First-principles data

Compound, Symmetry, System, Functional, Result, experiment
BaZrAs2O8, P-3, -, r2SCAN, mean electron mass 1.51 electron masses, -
3R-silver gallium oxide, -, -1% uniaxial deformation along [0001], r2SCAN+D4, volume 11.8 Å³ per atom, "unstrained AgGaO2 (Pna21): volume = 13.59 Å³/atom (293 K, diffraction)"
Cu2GaInS4, No. 82, -, r2SCAN, static permittivity 9.2, -
IGZO, No. 160, -0.75% uniaxial deformation along [1-100], HSE06, theoretical smallest direct gap 2.987 eV, "unstrained InGaZnO4 (R-3m): band gap = 3.27 eV (powder, optical gap)"
AlAu2Pd2, No. 139, -, optB88-vdW, volume 16.0 Å³ per atom, -
Ti2Ge2O7, C2/m, on the lattice of Ti2Si2O7, LDA, density of states within about 0.4 eV of the Fermi level 0.504 states/eV per atom; spin polarisation near the Fermi level 71.55 %; largest spin moment on one atom 0.824 μB, -
Cl4F2KPdRb2, No. 12, -, vdW-DF3-opt1, energy of formation -1.81 eV per atom, -
scheelite-type calcium molybdate, -, "biaxial ε∥ = +2%, (001) plane", HSE06, theoretical smallest direct gap 4.901 eV, "unstrained CaMoO4 (I41/a): band gap = 4.76 eV (single crystal, optical absorption edge)"
AgPdIn2Bi2, F222, -, mBEEF, density of states within about 0.2 eV of the Fermi level 0.402 states/eV per atom, -
Ta4Au, Fmmm, -1% biaxial strain in the (010) plane, PBEsol, theoretical band gap 0.00 eV, -
AlMgY2, No. 225, -, LDA, density of states within about 0.2 eV of the Fermi level 0.589 states/eV per atom; mean Fermi velocity 3.268 10⁵ m/s; shear modulus (Hill average) 38.17 GPa; Young's modulus (Hill average) 94.89 GPa; elastic constant C11 85.23 GPa; elastic constant C12 49.68 GPa, -
Cu2Eu3Mg2P4, No. 164, -, r2SCAN, volume 20.6 Å³ per atom, -